RPA@r2SCAN run on half-Heusler VCoSn (F-43m) finished: energy of formation = -0.18 eV per atom
DFT (r2SCAN) run on W2NbCN2 (Imm2), fixed Ta2NbCN2 cell finished: density of states within about 0.4 eV of the Fermi level = 0.348 states/eV per atom
SevenNet-0 (machine-learned potential) run on HfZrMoZn (P4mm) finished: elastic constant C44 = 24.30 GPa, Poisson's ratio (Hill average) = 0.417, longitudinal speed of sound in a polycrystal = 3.934 km/s, transverse speed of sound in a polycrystal = 1.484 km/s, elastic Debye temperature = 187.9 K
r2SCAN+rVV10 run on wolframite-type nickel(II) molybdate, biaxial ε∥ = -1%, (001) plane (remark: not the ground state) finished: net moment = 0.33 μB per atom
DFT (r2SCAN) run on Hf2CS MAX phase finished: energy of formation = -1.53 eV per atom
PET-OMat-S (machine-learned potential) run on SiGe (P-3m1) finished: volume = 22.0 Å³ per atom
HSE12s run on Ru2HfGe2 (I4/mmm), fixed Co2HfGe2 cell finished: calculated band gap = 0.00 eV
evGW0@r2SCAN run on tetragonal lead(II) titanate, biaxial ε∥ = +2%, (110) plane finished: calculated band gap = 3.60 eV
DFT (r2SCAN) run on rhombohedral barium metatitanate, biaxial ε∥ = -0.8%, (11-20) plane finished: volume = 12.9 Å³ per atom [expt.: unstrained BaTiO3 (R3m): volume = 12.83 Å³/atom (diffraction)]
DFT-LDA run on WMn2Pt (P4/mmm), +1.6% [110] uniaxial strain, lateral dimensions fixed finished: calculated band gap = 0.00 eV
hybrid DFT (HSE06) run on KBaSeI (P4/mmm) finished: calculated band gap = 3.21 eV
DFT (r2SCAN) run on In4Al3PAs6 (R3m) (remark: without LO-TO splitting) finished: top optical phonon = 388 cm⁻¹